Simulation summary

Task: estimate the DFT (PBEsol) result for v_Si⁰ (site 1 of 2) in monoclinic GeSi₂N₄ in P2₁/m, #11 (28 atoms/cell).
Answer: net spin moment of the cell 3.998 μB and largest spin moment on one atom 0.355 μB

Task: estimate the RPBE result for orthorhombic ordered Sn₀.₅Ge₀.₅(001) surface in Pmma, #51 (H-terminated 6.3 Å slab).
Answer: electron affinity 4.35 eV

Task: estimate the DFT-LDA result for the (001) surface of rock-salt NaF in Fm-3m (4.5 Å film).
Answer: surface energy 0.40 J/m²

Q: What does DFT (r2SCAN) give for a neutral Bi-on-Te antisite (6-fold site) in a sheet of GeBi2Te4 (under +1% of biaxial strain in its plane, 28-atom cell, from the pure elements) (remark: doubtful: it includes the strain energy of another functional's geometry)?
A: The defect formation energy is 1.44 eV.

Task: estimate the DFT (PBE) result for Bi_Mo in a sheet of ordered W₀.₅Mo₀.₅Te₂ (substituted fraction x = 1/6).
Answer: density of states within about 0.4 eV of the Fermi level 0.353 states/eV per atom

Q: What does PW91 give for the (110) surface of Mo in Im-3m (20.1 Å film) (remark: doubtful: it includes the strain energy of another functional's geometry)?
A: The surface energy is 2.88 J/m².
In the lab, Mo (bcc, Im-3m) shows a mean surface energy of 2.2 J/m².

Q: What does DFT (PBEsol) give for orthorhombic YScAlInN₄ in Pmm2, #25?
A: The energy of formation is -1.18 eV per atom.

Task: estimate the hybrid DFT (HSE06) result for monoclinic mercury lead tin sulfide (HgPb₂SnS₄) in P2/m, #10.
Answer: calculated band gap 0.00 eV

Task: estimate the DFT (PBEsol) result for rhombohedral TaGe₂Sb in R3m, #160.
Answer: density of states within about 0.2 eV of the Fermi level 0.552 states/eV per atom and mean Fermi velocity 3.836 10⁵ m/s

Q: What does DFT (PBE) give for rhombohedral Li₂TaSbO₆(112̄0) surface in R3̄, #148 (7.8-Å-thick slab)?
A: The electron affinity is 5.03 eV.

Q: What does PET-OMAD-S (machine-learned potential) give for diamond cubic Si in Fd-3m?
A: The volume is 20.1 Å³ per atom.
When it is measured, the volume is 20.02 Å³/atom (298 K, diffraction).

Q: What does DFT (PBEsol) give for v_Zn⁰ (site 1 of 4) in triclinic Mg₃Zn₄S₆Se in P1, #1 (28 atoms/cell)?
A: The mean outward shift of the defect site's first shell of neighbours is -0.027 Å and the largest shift of a host atom is 0.115 Å.

Q: What does DFT (r2SCAN) give for Ga_Si in cubic palladium silicide (PdSi) in P2₁3, #198 (substituted fraction x = 1/16)?
A: The density of states within about 0.4 eV of the Fermi level is 0.346 states/eV per atom.

Task: estimate the DFT (r2SCAN) result for rhombohedral Zr₃Si₃N₈ in R3, #146.
Answer: mean electron mass 1.09 electron masses

Q: What does optB88-vdW give for a sheet of W2SSe3 in Pmc21 (2 layers) (remark: doubtful)?
A: The ionization potential is 5.51 eV.

Q: What does DFT (r2SCAN) give for monoclinic Si₂CSn in Cm, #8?
A: The mean distance from C to its 4 nearest neighbours is 2.115 Å.

Q: What does DFT (PBEsol) give for monoclinic SiC in C2/m, #12?
A: The volume is 10.7 Å³ per atom.
Measurements on SiC (R3m) find a volume of 10.33 Å³/atom (diffraction).

Task: estimate the HSE06@PBE result for a 2D sheet of trigonal Sn₃GeS₄Se₄ in P3m1, #156 (thickness of 2 layers) (remark: doubtful).
Answer: electron affinity 5.69 eV

Task: estimate the EAM (force field) result for rhombohedral Ag(0001) surface in R3̄m, #166 (4.7-Å-thick slab).
Answer: surface energy 0.61 J/m²
In experiments on Ag (Fm-3m), the mean surface energy is 1.12 J/m² (polycrystal).

Task: estimate the DFT (PBEsol) result for cubic lithium rhodium arsenide (LiRh₂As) in Fm3̄m, #225.
Answer: lattice constant a 5.851 Å

Q: What does HSEsol give for monoclinic Al₃InP₂Sb₂ in Cm, #8?
A: The calculated smallest direct gap is 1.635 eV.

Task: estimate the PBE+D3(BJ) result for orthorhombic ordered Ge₀.₅Si₀.₅O₂(100) surface in Pmn2₁, #31 (8.4-Å-thick slab).
Answer: ionization potential 6.86 eV

Task: estimate the DFT (r2SCAN) result for rhombohedral ordered Cd₀.₂Zn₀.₈Se(112̄0) surface in R3m, #160 (6.2-Å-thick slab).
Answer: electron affinity 3.78 eV

Task: estimate the DFT (PBEsol) result for rhombohedral ordered HgS₀.₆Se₀.₄(112̄0) surface in R3m, #160 (4.2-Å-thick slab).
Answer: electron affinity 4.13 eV

Task: estimate the DFT (PBEsol) result for the (11-20) surface of SbAs in R3m (18.3 Å film).
Answer: density of states within about 0.2 eV of the Fermi level 0.121 states/eV per atom

Q: What does DFT (PBEsol) give for the (110) surface of BeZnO2 in I-42d (9.1 Å film)?
A: The electron affinity is 3.77 eV.

Q: What does DFT (r2SCAN) give for the (0001) surface of quartz (SiO₂) in P3₂21, #154 (5.5-Å-thick slab)?
A: The mean distance to the nearest neighbour is 1.567 Å, the distance between the film's outermost nuclei is 4.508 Å and the shortest distance between two atoms is 1.514 Å.

Q: What does DFT (PBEsol) give for orthorhombic ordered AlP₀.₆As₀.₄ in Imm2, #44?
A: The longitudinal speed of sound in a polycrystal is 6.862 km/s, the transverse speed of sound in a polycrystal is 3.845 km/s and the elastic Debye temperature is 458.5 K.

Q: What does DFT-LDA give for tetragonal Ru-Cu-Al compound RuCuAl₂(110) surface in P4/mmm, #123 (6.4-Å-thick slab)?
A: The surface energy is 1.93 J/m².

Q: What does DFT (r2SCAN) give for the (112̄0) surface of hexagonal hafnium vanadium nitride (HfVN₂) in P6̄m2, #187 (7.1-Å-thick slab)?
A: The density of states within about 0.2 eV of the Fermi level is 0.567 states/eV per atom.

Task: estimate the DFT (PBEsol) result for beta-Lu₂Si₂O₇(110) surface (5.3-Å-thick slab).
Answer: ionization potential 6.43 eV

Task: estimate the HSE06@PBE result for gallium nitride (GaN).
Answer: calculated band gap 3.19 eV
Measurements on it find a band gap of 3.44 eV (wurtzite, 300 K).